| Crystal | Space group | Case | Theory | Remark | Result | lab value |
|---|---|---|---|---|---|---|
| orthorhombic Lu$_{3}$Pt$_{3}$InSn$_{2}$ | Amm2 | - | GGA-PBE | - | density of states N(E) averaged over approximately E$_{F}$ ± 0.4 eV 0.434 states/eV per atom; E$_{mix}$ (ref. LuPtSn and LuPtIn, both P-62m) -1.110 meV atom⁻¹ | - |
| trigonal Sn$_{3}$Bi$_{2}$(0001) slab | P-3m1 | d$_{slab}$ = 21.0 Å | GGA-PBEsol | doubtful: it includes the strain energy of another functional's geometry | surface energy γ 0.1 J/m^2 | - |
| triclinic HfSn$_{4}$S$_{7}$Se$_{3}$ | P1 | point defect As$_{\mathrm{Se}}$ (site 1 of 3), substitution level 1/6 | PET-OMat-S+D3(BJ) (machine-learned potential) | - | energy of substitution 1.4 eV | - |
| cubic Al$_{3}$BP$_{4}$ | P-43m | - | SevenNet-l3i5+D3(BJ) (machine-learned potential) | - | atomic volume 17 Å3/atom | - |
| monoclinic ordered W$_{0.25}$Mo$_{0.75}$S$_{2}$ | Cm | ultrathin sheet, 2-layer-thick film | PBE+D3(BJ) | - | cleavage energy E$_{cl}$ 0.6 J/m^2 | - |
| monoclinic Ga$_{4}$AlPAs$_{4}$(010) slab | Cm | d$_{slab}$ = 6.0 Å | GGA-PBEsol | - | nearest-neighbor distance averaged over all atoms 2.404 Å; height difference between the highest and lowest nuclei in the film 4.498 Å; shortest interatomic distance 2.329 Å | - |
| β-Ga2O3 | C2/m | (100) surface, 11.9 Å film | CHGNet 0.3.0 (machine-learned potential) | - | surface energy γ 0.3 J/m^2 | - |
| IrRh5 | C2/m | (100) surface, 19.9 Å film | RPBE | - | vacuum work function 4.9 eV | - |
| monoclinic Al$_{3}$PAs$_{2}$(010) slab | Cc | d$_{slab}$ = 6.0 Å | revPBE | doubtful: it includes the strain energy of another functional's geometry | surface energy γ 0.7 J/m^2 | - |
| matlockite-type BaFCl | - | - | GGA-PBEsol | - | highest Gamma-point phonon wavenumber of the calculated cell 288.2 cm-1 | - |
| hexagonal MoN | P6$_{3}$/mmc | point defect P$_{\mathrm{N}}$, substitution level 1/16 | GGA-PBEsol | - | lattice parameter a 2.861 Å; lattice parameter c 11.40 Å; average bond length at the dopant site (6 nearest neighbors) 2.296 Å; volume change per atom 2.999 % | - |
| cubic Laves phase MgZn$_{2}$ | - | - | GGA-PBE | doubtful: the k-mesh, or the interpolation on it, may be too coarse | density of states N(E) averaged over approximately E$_{F}$ ± 0.4 eV 0.297 states/eV per atom | - |
| monoclinic PdNiGeSi(010) slab | P2$_{1}$/m | d$_{slab}$ = 6.9 Å | GGA-PBE | - | vacuum work function 4.6 eV | - |
| MgZnO2 | Pmc21 | (010) surface, 11.4 Å film | revPBE+D3(BJ) | doubtful: it includes the strain energy of another functional's geometry | surface energy γ 1.5 J/m^2 | - |
| cubic Rb$_{2}$MnHgF$_{6}$ | Fm-3m | - | GGA-PBE | - | net spin moment 0.3 μB/atom | - |
| trigonal SnO$_{2}$(0001) slab | P3$_{1}$21 | d$_{slab}$ = 8.3 Å | HSE | - | valence band maximum below the vacuum level 8.6 eV | SnO2 (rutile, P42/mnm): ionisation energy 8.5 eV |